Simulation summary

[DFT (PBEsol)] TiO₂ (Fd-3m, No. 227): one-third of the trace of the high-frequency dielectric tensor = 3.207, n_avg (long-wavelength limit, mean over directions) = 1.791, optical anisotropy Δn (n_e − n_o) = 0.000 [measured: TiO2 (P42/mnm): electronic permittivity = 6.34 (average over crystal directions); TiO2 (phase not stated): refractive index = 2.9 (at 488 nm, 298 K); TiO2 (rutile, P42/mnm): size of the birefringence = 0.287 (visible)]
[GFN1-xTB (tight binding)] In5P2As2Sb (Cm), +0.8% uniaxial strain along [100]: mean atomic volume = 29 A^3/atom
[DFT (PBEsol)] Ti₅NbRh₂ (P-4m2, No. 115): mean atomic volume = 15 A^3/atom
[DFT (r2SCAN)] FeVF6 (Fm-3m), on the lattice of FeNbF6: maximum local spin moment = 4.197 μ_B
[PBEsol0] LaSbAs₂O₈ (I-4, No. 82) (remark: doubtful: the cell and its end members may not have kept one structure): enthalpy of mixing ΔH_mix from the I41/a end members LaAsO₄ and SbAsO₄ = 9.496 meV atom⁻¹
[DFT (r2SCAN)] SrIrZn₂ (R3m, No. 160), -4.5% equibiaxial strain in (0001), other strain components zero: mean nearest-neighbor separation = 2.620 Å, min. Sr–1NN distance = 3.136 Å, longest Sr bond length in the first coordination shell = 3.340 Å
[DFT (PBEsol)] Fr3YF6 (I4/m): lowest optical phonon frequency at Γ (imaginary shown as negative) = -33.46 cm^-1, one-third of the trace of the high-frequency dielectric tensor = 2.419, n_avg (long-wavelength limit, mean over directions) = 1.555, optical anisotropy Δn (n_e − n_o) = 0.017
[SCAN] SrMgPdGe₂ (I-4m2, No. 119): D(E) averaged from about 0.2 eV below to about 0.2 eV above E_F = 0.323 states/eV per atom
[DFT (PBEsol)] Nb₂VW (Fm-3m, No. 225): mean atomic volume = 16 A^3/atom
[DFT (LDA)] W₂NiAl₃ (R-3m, No. 166), uniaxially strained by -1.5% along [0001]: D(E) averaged from about 0.2 eV below to about 0.2 eV above E_F = 0.403 states/eV per atom
[PET-MAD-S 1.6 (machine-learned potential)] Sr₂PbSiCl₂ (C2/c, No. 15): Debye temperature derived from elastic moduli = 175.7 K
[DFT (r2SCAN)] Mg₂Ni₃As (R-3m, No. 166): mean atomic volume = 13 A^3/atom
[hybrid DFT (HSE06)] Li₂PbGeSe₂S₂ (Fmm2, No. 42): crystallographic density D_x = 4.799 g/cm³, mean nearest-neighbor separation = 2.432 Å, unit-cell edge length a = 9.315 Å, length of lattice vector b = 9.573 Å, unit-cell parameter c = 8.005 Å, average distance between Se and its 3 nearest neighbours = 2.482 Å
[DFT (r2SCAN)] SnO₂ (P2₁, No. 4): mean atomic volume = 22 A^3/atom [measured: SnO2 (P42/mnm): volume = 11.92 Å³/atom (diffraction)]
[MACE-MPA-0 (machine-learned potential)] Na2HfWO6 (R-3): C44 = 10.90 GPa, Poisson's ratio (Voigt–Reuss–Hill average) = 0.378, longitudinal wave speed c_L in a polycrystal = 5.006 km s⁻¹, v_t (polycrystal) = 2.219 km s⁻¹, Debye temperature derived from elastic moduli = 321.6 K
[SevenNet-l3i5 (machine-learned potential)] TiW₃ (C2/m, No. 12): mean atomic volume = 16 A^3/atom
[DFT (LDA)] Pt₄Pd₃Si (I4/mmm, No. 139) (remark: doubtful: it includes the strain energy of another functional's geometry): heat of formation = -0.2 eV/atom
[DFT (PBEsol)] Y6InAgZn4 (I4/mmm): mean atomic volume = 23 A^3/atom
[DFT (PBEsol)] MoCrN (P4/nmm, No. 129), in the NbCrN lattice: D(E) averaged from about 0.2 eV below to about 0.2 eV above E_F = 0.572 states/eV per atom
[hybrid DFT (HSE06)] Sr₂MgSe₃ (Immm, No. 71): lowest photon energy hν with α ≥ 10 μm⁻¹ = 4.117 eV, optical reflectance for 589 nm light = 16.52 %, refractive index n (λ = 589 nm) = 2.370, imaginary refractive index (589 nm) = 0.000, refractive index n (λ = 193 nm) = 2.522, imaginary refractive index (193 nm) = 1.276
[DFT (r2SCAN)] Al₇P₃As₂Sb₂ (R3m, No. 160): heat of formation = -0.5 eV/atom
[hybrid DFT (HSE06)] Ti₃C₂As (P6₃/mmc, No. 194): D(E) averaged from about 0.4 eV below to about 0.4 eV above E_F = 0.355 states/eV per atom
[DFT (LDA)] CsCl-type CoSi (Pm-3m), +1% uniaxial strain along [001], other dimensions held (remark: without LO-TO splitting): highest optical phonon frequency at Γ = 277 cm^-1 [measured: unstrained CoSi (P213): highest zone-centre phonon = 420 cm⁻¹ (single crystal, infrared reflectivity)]
[DFT (PBEsol)] PbGe7 (P3m1): lowest optical phonon frequency at Γ (imaginary shown as negative) = 29.21 cm^-1